crystal	space group	theory	calculated band gap [eV]	observed
frankdicksonite (barium fluoride)	-	HSE06 hybrid DFT	8.83	band gap = 10.5 eV
SrCaSi	Pnma	HSE06 hybrid DFT	0.83	-
NaSrAs	P$\bar{6}$2m	HSE06 hybrid DFT	1.61	-
tetragonal CeMn₂Si₂	I4/mmm	r2SCAN meta-GGA	0.00	-
chalcopyrite silver indium sulfide	I$\bar{4}$2d	GW (G0W0 from r²SCAN)	1.55	band gap = 1.87 eV (tetragonal chalcopyrite)
NaBiHf$_2$O$_6$	Imm2	HSE06 hybrid DFT	4.31	-
BaAg$_2$SiTe$_4$	I222	HSE06 hybrid DFT	0.18	-
Ag$_3$Cl$_2$F	I4/mmm	r2SCAN meta-GGA	1.12	-